Calculated properties

GAM gives CuNi3Fe2 in P4/mmm a density of states within about 0.4 eV of the Fermi level of 0.789 states/eV per atom, a spin polarisation near the Fermi level of -62.06 % and a largest spin moment on one atom of 2.817 μB.
r2SCAN gives Ti incorporated on the Nb sublattice (14-fold site) in GaNb3C in Cmcm (substitution level 1/18) a lattice constant a of 3.283 Å, a lattice constant b of 10.74 Å, a lattice constant c of 8.407 Å, a mean distance from the doped site to its 2 nearest neighbours of 2.135 Å and a change in volume per atom of -0.287 %.
r2SCAN gives Sn incorporated on the Sb sublattice in CoRhMg2Sb2 in C2/c (substitution level 1/8) a density of states within about 0.4 eV of the Fermi level of 0.462 states/eV per atom, a spin polarisation near the Fermi level of 2.55 %, a net spin moment of the cell of 4.57 μB and a largest spin moment on one atom of 1.252 μB.
r2SCAN gives a neutral vacant Al site (site 2 of 3) in Al4ZnAg3Ba2 in P-4m2 (periodic cell with 40 atoms) a mean outward shift of the defect site's first shell of neighbours of 0.096 Å and a largest shift of a host atom of 0.153 Å.
PET-OMat-S (machine-learned potential) predicts that CrTl2NaCl6 in P-3m1 has a volume of 30.3 Å³/atom.
PBEsol gives the (11-20) surface of Y4SnC2Bi in P-6m2 (5.4 Å slab) a density of states within about 0.2 eV of the Fermi level of 0.672 states/eV per atom.
r2SCAN predicts that SnZnBa in P63/mmc has a volume of 31.7 Å³/atom. When SnZnBa (P63/mmc) is measured, the volume is 31.37 Å³/atom (diffraction).
r2SCAN gives In3Ru in P42/mnm a formation energy of -0.24 eV/atom.
vdW-DF-cx predicts that RbHI2 in I4/mcm has a formation energy of -1.18 eV/atom.
HSEsol gives Ni6GeTe2 in I4mm a calculated band gap of 0.00 eV.
PBEsol+DMFT predicts that NbFeP in Pnma has a largest lasting moment of a d shell in the paramagnet of 0.100 μB, a largest instantaneous moment of a d shell of 1.705 μB and a mass enhancement of the quasiparticles of 1.245.
EAM (force field) gives Al3NiCuPt3 in I4mm (remark: doubtful: it relaxed to a cell whose proportions differ from the given one's by over 8%) a shear modulus (Hill average) of 53.32 GPa, a Young's modulus (Hill average) of 143.9 GPa, a highest zone-centre vibration of the computed cell of 345.0 cm⁻¹, an energy of mixing from Pt3Cu2Al3 and Pt3Ni2Al3 in the P4mm structure of -0.299 meV/atom, a Poisson's ratio (Hill average) of 0.349 and a longitudinal speed of sound in a polycrystal of 4.479 km/s.